crystal	symmetry	system	functional	volume [Å³/atom]	experimental value
Au3Cu4In2	C2/m	-	HSE06	15.9	-
WTaSSe3	C2/m	-	rev-vdW-DF2	20.7	-
C2 Ge1 P1 Ti4	P-6m2	-1% uniaxial strain along [11-20]	PET-MAD-S 1.6 (machine-learned potential)	12.9	-
Ba2IrRhBi2F2	P-4m2	-	GGA-PBEsol	22.9	-
Al2 Ga2 N1 P3	Cm	-	HSE06	17.5	-
La3Ni2O6	I4/mmm	-2.4% biaxial strain in the (001) plane	SevenNet-0 (machine-learned potential)	13.7	unstrained La3Ni2O6 (I4/mmm): volume 13.83 Å³/atom (298 K, diffraction)
Cu2 Ni3 Sn2	C2/m	at 3 GPa	GGA-PBEsol	15.0	-
cubic perovskite BaNbO₃	-	+1% biaxial strain in the (110) plane	rMS-RPBEl	14.1	unstrained BaNbO3 (Pm-3m): volume 13.18 Å³/atom (diffraction)